Q: What does LDA give for a freestanding sheet of ordered W$_{0.25}$Mo$_{0.75}$O$_{3}$ (Amm2) (2 ML) (remark: doubtful)?
A: The work function is 8.16 eV.

Task: estimate the HSE06@PBE result for the (110) surface of zinc-blende InP (F-43m) (12.6 Å film).
Answer: calculated min. direct gap 1.601 eV
In the lab, bulk InP (F-43m) shows a band gap of 1.35 eV (300 K).

Task: estimate the HSE06@PBE result for the ordered SrSe$_{0.5}$S$_{0.5}$ (1 1 0) surface (P4/mmm) (9.3 Å thin film).
Answer: calculated min. direct gap 3.484 eV

Q: What does PBEsol give for a nitrogen-on-oxygen substitution ($\mathrm{N_{O}}$) in Li$_{2}$MnO$_{2}$ (P$\bar{3}$m1) (x_N = 16.7%)?
A: The lattice parameter a is 3.151 angstrom, the unit-cell parameter c is 5.209 angstrom, the ⟨d$_{NN}$⟩ (dopant site, 7-fold coordination) is 2.067 angstrom and the relative change in volume per atom is -1.481 %.

Task: estimate the PBEsol+D3 result for a freestanding sheet of β-gallium(II) sulfide (4 ML).
Answer: ionisation energy 5.71 eV
In the lab, GaS (P63/mmc) shows an ionisation energy of 6.5 eV.

Q: What does PBEsol give for a freestanding sheet of Al$_{2}$In$_{3}$GaSe$_{6}$ (remark: doubtful)?
A: The electron affinity χ is 3.99 eV.

Q: What does LAK give for IrAl (R$\bar{3}$m)?
A: The cell volume per atom is 13.5 Å³/atom.

Q: What does HSE06 give for the zinc-blende ZnTe (1 1 0) surface (17.2 Å thin film)?
A: The calculated bandgap is 2.55 eV.
Experimentally, bulk ZnTe (F-43m) has a band gap of 2.2 eV (approximate).

Task: estimate the r2SCAN result for the (110) surface of RuNiAl2 (P4/mmm) (8.4 Å film).
Answer: surface formation energy 2.14 J/m²

Task: estimate the PBEsol result for Co2ZrSi2 (I4/mmm).
Answer: lattice parameter a 3.709 angstrom, unit-cell parameter c 9.607 angstrom, volumetric mass density 6.666 g/cc, avg. NN distance r$_{NN}$ 2.355 angstrom and minimum interatomic distance 2.226 angstrom

Task: estimate the rev-vdW-DF2 result for a bismuth-on-lead substitution ($\mathrm{Bi_{Pb}}$) in PbZnS$_{2}$ (P6$_{3}$mc) (substitution level 1/8).
Answer: ΔE$_{sub}$ 1.04 eV

Q: What does PBEsol give for D023 hafnium trialuminide (I4/mmm)?
A: The electronic DOS in a window of about ±0.4 eV centered on the Fermi energy is 0.284 states/eV per atom.

Task: estimate the r2SCAN result for a neutral silicon vacancy ($\mathrm{V_{Si}}$) (6-fold site) in TiReSi (P$\bar{6}$2m) (27-atom supercell).
Answer: mean radial shift ⟨Δr⟩ of the defect's first neighbours (negative if inward) -0.073 angstrom and largest atomic shift in the host crystal 0.165 angstrom

Q: What does LDA give for the (0001) surface of hcp Ag (P63/mmc) (11.8 Å film)?
A: The work function is 4.96 eV.
Experiment gives Ag (fcc, Fm-3m) a work function of 4.403 eV (UPS low-energy cutoff).

Q: What does PBEsol give for the CSi$_{3}$ (11$\bar{2}$0) surface (P3m1) (8.4 Å thin film) (remark: doubtful: the gap is so narrow that the bands may be crossed or inverted)?
A: The calculated bandgap is 0.07 eV.

Task: estimate the r2SCAN+SOC result for Cl substituting for P in LiFeP (P4/nmm) (1 in 8).
Answer: electronic DOS in a window of about ±0.4 eV centered on the Fermi energy 0.413 states/eV per atom

Q: What does PBE give for O substituting for P in InGaP2 (R-3m) (1 in 14)?
A: The lattice parameter a is 3.765 angstrom, the unit-cell parameter c is 18.64 angstrom, the ⟨d$_{NN}$⟩ (dopant site, 6-fold coordination) is 2.674 angstrom and the relative change in volume per atom is -0.452 %.

Task: estimate the r2SCAN result for ordered Al$_{0.75}$Ga$_{0.25}$Se (I$\bar{4}$2m).
Answer: volumetric mass density 4.073 g/cc, avg. NN distance r$_{NN}$ 2.557 angstrom, lattice parameter a 7.927 angstrom, unit-cell parameter c 6.054 angstrom and average distance between Al and its 4 nearest neighbours 2.911 angstrom

Task: estimate the revPBE result for the ordered Cs$_{0.5}$Na$_{0.5}$Au (1 1 0) surface (P4/mmm) (11.1 Å thin film).
Answer: work function 2.79 eV

Q: What does PBEsol give for HfPdSi (Pnma)?
A: The cell volume per atom is 15.8 Å³/atom.
In experiments on HfPdSi (Pnma), the volume is 16.05 Å³/atom (diffraction).

Task: estimate the HSE06 result for bismuth arsenate (I4$_{1}$/a).
Answer: calculated min. direct gap 4.384 eV

Task: estimate the PBE result for a scandium-on-zirconium substitution ($\mathrm{Sc_{Zr}}$) in CaZrPt$_{6}$ (P4/mmm) (substitution level 1/4) (remark: doubtful).
Answer: ΔE$_{sub}$ 0.23 eV

Task: estimate the PET-OMAD-S+D3(BJ) (machine-learned potential) result for Sn substituting for In (site 1 of 2) in Sc4In3N7 (C2/m) (1 in 6).
Answer: ΔE$_{sub}$ -0.06 eV

Task: estimate the LDA result for rock-salt TaC (Fm-3m) (remark: doubtful).
Answer: electronic DOS in a window of about ±0.4 eV centered on the Fermi energy 0.306 states/eV per atom